| Compound | Symmetry | Theory | Mean plasma frequency [eV] | measured |
|---|---|---|---|---|
| Ti4Ta3Ni | Im-3m | r²SCAN, from the Fermi surface | 5.21 | - |
| Cs2In7Sb | P-4m2 | r²SCAN, from the Fermi surface | 3.54 | - |
| NaLi2Ag2 | P4/mmm | r²SCAN, from the Fermi surface | 5.81 | - |
| shandite Rh3Tl2S2 | - | r²SCAN, from the Fermi surface | 2.95 | - |
| Sn4SbTe5 | I4/mmm | r²SCAN+rVV10, from the Fermi surface | 3.63 | - |
| TiMoTc2 | Fm-3m | r²SCAN, from the Fermi surface | 4.26 | - |
| Ca4Se3 | R-3m | r²SCAN+rVV10, from the Fermi surface | 1.06 | - |
| WNi2 | Immm | r²SCAN, from the Fermi surface | 5.33 | - |
| titanium tritelluride | P21/m | r²SCAN+rVV10, from the Fermi surface | 3.65 | - |
| Nb2CoGa3 | P63/mmc | r²SCAN, from the Fermi surface | 2.06 | - |
| Ti3TaC4 | Pm-3m | r²SCAN, from the Fermi surface | 5.21 | - |
| Sr2TaNb4O9 | P4/mmm | r²SCAN, from the Fermi surface | 3.03 | - |
| ZrP2 | Pnma | r²SCAN, from the Fermi surface | 2.25 | - |
| Ti6Si2B | P-62m | r²SCAN, from the Fermi surface | 2.99 | - |
| BiScSe2 | R-3m | r²SCAN+rVV10, from the Fermi surface | 4.09 | - |
| TlSn2Te3 | P-3m1 | r²SCAN+rVV10, from the Fermi surface | 3.47 | - |
| CaAu2Al | Pnma | r²SCAN, from the Fermi surface | 3.88 | - |
| CaNiGa4 | Cmcm | r²SCAN, from the Fermi surface | 5.43 | - |
| ZrNb2N2 | R-3m | r²SCAN, from the Fermi surface | 5.32 | - |
| Hf2Ge | I4/mcm | r²SCAN+rVV10, from the Fermi surface | 3.80 | - |
| hexagonal Laves phase HfAl2 | - | r²SCAN, from the Fermi surface | 2.14 | - |
| CsBa2Bi2O7 | I4mm | r²SCAN, from the Fermi surface | 2.40 | - |
| TaMo3 | Fm-3m | r²SCAN, from the Fermi surface | 7.25 | - |
| ZrMnAl | Amm2 | r²SCAN+rVV10, from the Fermi surface | 2.10 | - |
| ZnAl5O8 | F-43m | r²SCAN, from the Fermi surface | 3.04 | - |
| Pt5ZnAs | P4/mmm | r²SCAN, from the Fermi surface | 4.22 | - |
| SrPdPb | Pnma | r²SCAN, from the Fermi surface | 3.18 | - |
| In3Te2 | R-3m | r²SCAN, from the Fermi surface | 2.13 | - |
| W5Si3-type pentavanadium trisilicide | - | r²SCAN, from the Fermi surface | 1.99 | plasma energy 2.9 eV (Drude fit to optical constants) |
| Na2Ca2Ta3O10 | I4/mmm | r²SCAN, from the Fermi surface | 2.54 | - |
| HfTi2Sb | Cmcm | r²SCAN, from the Fermi surface | 3.08 | - |
| RbNb4O5F | P4/mmm | r²SCAN, from the Fermi surface | 2.57 | - |